DFT results

compound; space group; system; measured; method; remark; ΔEf [eV/atom]
NbSSe; R3m; -; -; PBE+D3(BJ); -; -1.0
aluminum monoxycarbide; P-6m2; -; -; DFT-PBE; -; -1.2
Sb8SeSTe10; P-1; -; -; SCAN; doubtful: it includes the strain energy of another functional's geometry; -0.1
InGaO3; R3c; -; -; DFT (LDA); -; -2.0
Zn3MgCd2O6; Cm; -; -; MACE-MPA-0 (machine-learned potential); -; -1.6
NiPtCoFe; Pmmm; -; -; SevenNet-0 (machine-learned potential); -; -0.1
ordered Zn0.25Cd0.75O; P-43m; -; -; SevenNet-l3i5 (machine-learned potential); -; -1.1
InSc2Y3N6; Cm; -; -; PW91; doubtful: it includes the strain energy of another functional's geometry; -1.5
ordered Sn1.5Ge1.5C; R3m; -; -; PET-MAD-S 1.6 (machine-learned potential); -; 0.7
Mg3STe2; P3m1; -; -; PBE+D4; doubtful: it includes the strain energy of another functional's geometry; -1.0
CrMo3N4; P-6m2; -; -; DFT-r2SCAN; doubtful; -0.5
alpha-cesium tin iodide; -; -; -; optB88-vdW; -; -1.3
Ca2SnPBr3; P4/mmm; -; -; DFT-PBEsol; -; -1.4
PbO; P4/nmm; sheet, 1 layer; -; DFT (LDA); doubtful: it includes the strain energy of another functional's geometry; -1.1
HfZr3Si4C8; Cm; -; -; DFT-PBEsol; -; 0.0
BiSbS3; Cm; sheet, 1 layer; -; PET-MAD-S 1.6+D3(BJ) (machine-learned potential); -; -0.4
ZnCdMgTe3; P63mc; -; -; DFT-PBEsol; -; -0.5
Al3N2P; P3m1; -; -; DFT (LDA); doubtful: it includes the strain energy of another functional's geometry; -1.1
Sn2Au2CuAg; Cmcm; -; -; PET-OMat-S (machine-learned potential); -; -0.1
gamma-TaNO; -; -; -; SevenNet-l3i5 (machine-learned potential); -; -1.9
boron arsenide; P63/mmc; -; -; vdW-DF-cx; -; 0.4
SnCdMgGeO6; R3; -; -; PBE+D3(BJ); -; -1.8
2H-tungsten ditelluride; -; 2D sheet, 1 layer thick; -; optB88-vdW; -; 0.1
SnSi6C7; R3m; -; -; PET-OMAD-S (machine-learned potential); -; 0.0
ordered Ta0.5Nb1.5O5; Cm; -; -; SevenNet-l3i5 (machine-learned potential); -; -2.6
Bi2Sb2PO4Cl; Cm; -; -; PBE+D3(BJ); doubtful: it includes the strain energy of another functional's geometry; -1.0
WGeSi; Cmcm; -; -; DFT-PBEsol; doubtful: it includes the strain energy of another functional's geometry; -0.2
ZrTe2; P-3m1; -; formation enthalpy = -294.1 kJ/mol (powder, 298.15 K, fluorine combustion calorimetry); rSCAN; doubtful: it includes the strain energy of another functional's geometry; -1.0
Si3GeO8; P3m1; -; -; DFT (LDA); -; -2.6
η-Sn4Au; Ccce; -; Sn4Au (η, PtSn4 type, Aea2): formation enthalpy = -39.5 kJ/mol; DFT-PBE; doubtful: it includes the strain energy of another functional's geometry; 0.0
VNb4Se8; P63/mmc; -; -; PET-OMat-S (machine-learned potential); -; -0.9
InGa2P3; P3m1; -; -; DFT-PBEsol; -; -0.3